{"compound": "Rh4S3Sb4Se", "space_group": "R3", "system": "(0001) biaxial strain, ε = -1.5%", "method": "DFT (PBEsol)", "atomic volume [A^3/atom]": 18}
{"compound": "As3Mo2P5W2", "space_group": "Cm", "system": "at 1.5 GPa", "method": "r2SCAN meta-GGA", "atomic volume [A^3/atom]": 15}
{"compound": "BaSrHf2O6", "space_group": "R3m", "method": "HISS", "conduction-band effective mass [m0]": 0.46}
{"compound": "HOScSe", "space_group": "P2_1/m", "method": "MS2", "direction-averaged hole mass m_h (harmonic mean) [m0]": 0.657}
{"compound": "Cu6GaSb", "space_group": "Pmm2", "method": "r2SCAN meta-GGA", "longest Ga–neighbour distance in the first coordination sphere [Å]": 2.748}
{"compound": "L12 InPt3", "method": "DFT-LDA", "theoretical band gap [eV]": 0.0, "measured": "band gap = 0 eV (Cu3Au type, a metal, no gap)"}
{"compound": "Hf3TaNi4", "space_group": "P4/mmm", "method": "TM", "average DOS within approximately ±0.2 eV of the Fermi level [states/eV per atom]": 0.997}
{"compound": "C2N2S", "space_group": "Pbca", "method": "HSE06+D3(BJ)", "theoretical band gap [eV]": 4.9}
{"compound": "Li14P2N6O3", "space_group": "P-3", "system": "-1.2% biaxial strain in the (0001) plane", "method": "DFT (PBEsol)", "atomic volume [A^3/atom]": 9}
{"compound": "Mo3Ta5", "space_group": "P4/mmm", "method": "HSE06 hybrid DFT", "average DOS within approximately ±0.4 eV of the Fermi level [states/eV per atom]": 0.781}
{"compound": "Al3As5BIn", "space_group": "Cm", "method": "DFT (PBEsol)", "heat of formation [eV/atom]": -0.2}
{"compound": "AlGeTe3", "space_group": "P-31m", "method": "GW (G₀W₀@PBEsol)", "theoretical band gap [eV]": 1.5}
{"compound": "Zr2CoAu3", "space_group": "P4mm", "method": "r2SCAN meta-GGA", "atomic volume [A^3/atom]": 18}
{"compound": "HfIn2Rh4Si", "space_group": "P4/mmm", "system": "(001) biaxial strain, ε = -2%", "method": "DFT (PBEsol)", "atomic volume [A^3/atom]": 15}
{"compound": "Sb3ScSe4Te2", "space_group": "Cm", "system": "-3% uniaxial deformation along [010], cell otherwise fixed", "method": "r²SCAN+D3(BJ)", "direction-averaged hole mass m_h (harmonic mean) [m0]": 0.397, "total energy per atom referenced to zero strain [meV/atom]": 7.457, "longitudinal stress in uniaxial tension (+) or compression (−) [GPa]": -2.791}
{"compound": "Li3Zn", "space_group": "Fm-3m", "method": "r2SCAN meta-GGA", "atomic volume [A^3/atom]": 16}
{"compound": "Mo3CAs", "space_group": "Cmcm", "method": "rev-vdW-DF2", "average DOS within approximately ±0.2 eV of the Fermi level [states/eV per atom]": 0.751}
{"compound": "BaO3Sb", "space_group": "C2/m", "method": "DFT (PBEsol)", "lowest optical-branch frequency at the BZ center (negative for an imaginary mode) [cm⁻¹]": 27.24, "⟨ε_∞⟩": 7.174, "isotropically averaged refractive index n(λ → ∞)": 2.678}
{"compound": "Zr3VSe8", "space_group": "R-3m", "method": "rVV10", "length of lattice vector a [Å]": 7.466, "lattice constant c [Å]": 18.99, "calculated density [g/cm3]": 5.199, "⟨d_NN⟩ [Å]": 2.643}
{"compound": "Rh2Ta", "space_group": "Cmcm", "method": "PET-OMat-S (machine-learned potential)", "heat of formation [eV/atom]": -0.5}
{"compound": "C10H6N2O4", "space_group": "P-1", "system": "at 4.5 GPa", "method": "r²SCAN+D3(BJ)", "atomic volume [A^3/atom]": 8, "measured": "C10H6N2O4 (P-1) at ambient pressure: volume = 10.78 Å³/atom (diffraction)"}
{"compound": "Co3Mo4NiRh8", "space_group": "Cm", "system": "(010) biaxial strain, ε = +1%", "method": "DFT (PBEsol)", "atomic volume [A^3/atom]": 13}
{"compound": "S2Sb", "space_group": "C2/m", "system": "initialized in the C2 phase", "method": "r²SCAN+D3(BJ)", "total-energy difference E − E_C2/m [meV/atom]": 0.76}
{"compound": "La5P4Sb", "space_group": "C2/m", "system": "(001) biaxial strain, ε = +0.5%", "method": "DFT (PBEsol)", "longest Sb–neighbour distance in the first coordination sphere [Å]": 3.170, "out-of-plane strain normal to (001) [%]": -0.358}
{"compound": "Pb2SSe7Sn6", "space_group": "Cm", "method": "PBEsol0", "theoretical E_g (direct) [eV]": 1.640}
{"compound": "ZrTe2", "space_group": "P63mc", "method": "HSE06+D3(BJ)", "remark": "doubtful: it includes the strain energy of another functional's geometry", "heat of formation [eV/atom]": -1.0, "measured": "ZrTe2 (P-3m1): formation enthalpy = -294.1 kJ/mol (powder, 298.15 K, fluorine combustion calorimetry)"}
{"compound": "Ba2CoNiSb2", "space_group": "P-6m2", "method": "r2SCAN meta-GGA", "remark": "doubtful", "heat of formation [eV/atom]": -0.6}
{"compound": "In2Pb", "space_group": "Fm-3m", "method": "DFT-LDA", "atomic volume [A^3/atom]": 30}
{"compound": "Al3MoRu4", "space_group": "P4/mmm", "method": "LAK", "average DOS within approximately ±0.2 eV of the Fermi level [states/eV per atom]": 0.336}
{"compound": "GeSi3TiZr", "space_group": "C2", "system": "uniaxial strain ε = +1.2% along [001]", "method": "DFT (PBEsol)", "atomic volume [A^3/atom]": 16}
{"compound": "TiGeO4", "space_group": "I-4", "system": "on the lattice of SiGeO4", "method": "vdW-DF2", "Voigt–Reuss–Hill shear modulus [GPa]": 5.71, "Hill Young's modulus E_H [GPa]": 16.00, "elastic stiffness c11 [GPa]": 41.24, "elastic stiffness c12 [GPa]": 11.60, "elastic stiffness c13 [GPa]": 27.96}
{"compound": "Pb3SSeTe", "space_group": "C2/m", "system": "(100) biaxial strain, ε = -1.2%", "method": "r²SCANh", "theoretical band gap [eV]": 1.0}